At the HSE06 level, Ca2Ga2SiO6(OH)2 [I-42m] shows a computed min. direct gap of 5.57 eV. At the r2SCAN level, a (201)-oriented surface of orthorhombic AlCu₄Pr [Cmmm, No. 65] shows a work function Φ of 3.69 eV. At the HSE06 level, orthorhombic Hf₃O₃N₂ [Cmcm, No. 63] shows a lattice thermal conductivity along the most conductive direction at 300 K from the Boltzmann transport equation with HSE06 of 18.39 W/(m·K). At the a calculation of effective masses (r²SCAN on HSE06's structure, without spin-orbit coupling) level, Aurivillius-phase Nb₂Bi₂BaO₉ (remark: or more) shows an effective electron mass m_n* in the direction of largest mass of 50 m₀ and an effective hole mass m_h* along the direction of largest mass of 50 m₀. At the r²SCANh level, orthorhombic InI₂ [Pnna, No. 52] shows a volume of 44.8 Å³/atom. Experimentally, InI2 (Pnna) has a volume of 42.98 Å³/atom (diffraction). According to r2SCAN, TiNi2B4 [Immm] has a calculated density of 6.04 g/cc, a signed distance to the hull of all other phases (positive above) of 38 meV atom⁻¹, a cohesive energy per atom of 6.09 eV/atom and a density of states at the Fermi level of 0.38 per eV per atom. At the r2SCAN level, cubic K₅C₃N₆ [Im3̄m, No. 229] shows a volume of 18.0 Å³/atom. At the r²SCAN, from the optical spectrum level, cubic PdRhNb₆ [Pm3̄, No. 200] shows a free-carrier plasma energy of 2.90 eV. According to r²SCAN+DMFT at 600 K with a fixed double counting, rhombohedral Al₃Fe₁₄Dy₂ [R3m, No. 160] (double counting: fixed, bands: r2scan, kelvin: 600) has a change in resistivity ρ on lowering the assumed scattering rate from Γ to Γ/10 of 1 % and an electronic contribution to the thermal conductivity of the paramagnetic phase at 600 K (DMFT) of 10.0 W/(m·K). According to r2SCAN, the (11-21) surface of CaGe4O9 [P321] has a surface energy γ of 0.75 J m⁻². At the r2SCAN level, tetragonal TiZrN₂ [P4/mmm, No. 123] shows a calculated density of 6.35 g/cc, a signed distance to the hull of all other phases (positive above) of 87 meV atom⁻¹, a cohesive energy per atom of 6.85 eV/atom and a density of states at the Fermi level of 0.41 per eV per atom. At the r2SCAN level, the (001) surface of Zn2SnO4 [P4122] shows a surface energy γ of 1.22 J m⁻². According to r2SCAN, a (100)-oriented surface of tetragonal NbHfC₂ [I4₁/amd, No. 141] has a work function Φ of 3.38 eV. According to r2SCAN, a (110)-oriented surface of orthorhombic CuRhNd [Imma, No. 74] (remark: perhaps lowered by a distortion) has a surface energy γ of 1.29 J m⁻². At the r²SCAN+DMFT at 600 K with a fixed double counting, paramagnetic, with an assumed rate for phonons level, monoclinic Ni₃Fe₇ [C2/m, No. 12] shows a ρ(T = 600 K) calculated within DMFT of 77 μΩ cm and a DFT+DMFT thermopower S(600 K) of 1.3 uV/K. According to r2SCAN, Sr2Al3Ge [P-6m2] has a calculated density of 3.38 g/cc, a signed distance to the hull of all other phases (positive above) of 56 meV atom⁻¹, a cohesive energy per atom of 3.44 eV/atom and a density of states at the Fermi level of 0.43 per eV per atom. According to r2SCAN, orthorhombic CrFeMgO₄ [Imma, No. 74] has a computed band gap of 0.68 eV. At the r2SCAN level, Cu3PSe2S2 [Pmn21] shows an E_f of -0.27 eV/atom. At the r2SCAN level, L21 AlCrFe₂ shows a shear modulus G of 82 GPa and an elastic modulus of 204 GPa. According to r2SCAN, orthorhombic AlPtLu [Pnma, No. 62] has a shear modulus G of 44 GPa and an elastic modulus of 118 GPa. According to r²SCAN+rVV10, MoTeS [P-3m1] has an aa component of the lattice thermal conductivity tensor at 300 K (BTE with r2SCAN force constants) of 38.10 W/(m·K), a r2SCAN lattice thermal conductivity κ_L in the b direction at 300 K from the phonon Boltzmann equation of 38.10 W/(m·K), a c-axis phonon thermal conductivity κ_ph at T = 300 K (Boltzmann transport equation, r²SCAN meta-GGA) of 0.89 W/(m·K), a r2SCAN BTE mean free path Λ_50 at 50% thermal conductivity accumulation at 300 K of 96.7 nm, a mean κ_lat at 300 K with no phonon–isotope scattering (r2SCAN phonon BTE) of 28.34 W/(m·K) and a τ_4ph⁻¹/τ_tot⁻¹ for heat-carrying modes (r2SCAN-BTE, T = 300 K) of 2.6 %. At the HSE06 level, orthorhombic ScCuBaTe₃ [Cmcm, No. 63] shows a computed min. direct gap of 1.27 eV. At the r²SCAN+U, with independent particles level, cubic Mo₂MgO₄ [Fd3̄m, No. 227] (gap: own, wavelength: 193, period: 100, width: 30, height: 150) shows a refractive index n of the film at 193 nm of 2.72 and an Im(ñ) of the film at 193 nm of 0.49. According to r2SCAN, Ca2Pd4In3 [Cmce] has a volume of 20.6 Å³/atom.